DFT results

With PBEsol, we obtain for RbCdScTe3 in Cmcm a volume per atom of 32.7 Å3/atom. Calculations on BaSe2 in C2/c with r2SCAN+rVV10 yield a me* of 0.30 mₑ. With r2SCAN, we obtain for Cu4SnP10 in R3m a mass density of 4.18 g/cm³, an energy relative to the most stable decomposition products of -24 meV atom⁻¹ and an E_coh of 3.69 eV/atom. Calculations on Sc4MgRh6Ge6 in Im-3m with PET-OMAD, Reuss's bound at 300 K, on a structure that the potential relaxed and DFT didn't yield a KR (300 K, MLIP) of 116.5 GPa. Calculations on Y2O2(C4O4) in C2/m with r2SCAN+rVV10 yield a mass density of 3.39 g/cm³, an energy relative to the most stable decomposition products of 395 meV atom⁻¹ and an E_coh of 6.61 eV/atom. Calculations on Y2RuRhB4 in P21/m with PBE yield a ΔHf of -0.66 eV/atom. With r2SCAN, we obtain for Cd(HCO2)2 in Pnnm a volume per atom of 11.5 Å3/atom. Calculations on RbZnP in P4/nmm with r2SCAN+rVV10 yield an electron density-of-states effective mass of 0.40 mₑ, an electron effective mass in the lightest direction of 0.17 mₑ, an electron effective mass in the heaviest direction of 2.39 mₑ, an energy of the next band above the CBM at the same k-point, relative to the CBM of 1.01 eV, a DOS effective mass md* for holes of 2.01 mₑ and a hole effective mass in the lightest direction of 0.34 mₑ. Calculations on PbF2 (lead(II) fluoride) in P-62m with r2SCAN yield a volume per atom of 15.5 Å3/atom. In the lab, PbF2 (Fm-3m) shows a volume of 17.38 Å³/atom (diffraction). Calculations on CeInNSe2 in P4/nmm with HSE06 yield a calculated band gap of 1.12 eV. Calculations on WI2F6 in Cmmm with optB86b-vdW yield a volume per atom of 20.7 Å3/atom. With r2SCAN+rVV10, we obtain for Be2P2Se6 in R-3 a ΔHf of -0.30 eV/atom. Calculations on Pt5SnGe in P4/mmm with PBEsol yield a logarithmic average phonon frequency ω_log of 8.8 meV and a λep⟨(ħω)²⟩ of 15 meV². With r2SCAN+rVV10, we obtain for CeCl2F6 in Immm a principal component of the electric field gradient at the chlorine nucleus of 80.45 10²¹ V/m², a field-gradient asymmetry (Vxx − Vyy)/Vzz at the Cl nucleus of 0.04, a ν_NQR(³⁵Cl) of 79.49 MHz and a ³⁵Cl nuclear quadrupole coupling constant of 158.93 MHz. Calculations on P3H12IBr2 in R-3c with r2SCAN+rVV10 yield a ΔHf of -0.14 eV/atom. Calculations on HgSO4 (mercuric sulfate) in Pmn21 with r2SCAN+D4 yield a volume per atom of 12.7 Å3/atom. Experimentally, HgSO4 (Pmn21) has a volume of 12.59 Å³/atom (diffraction).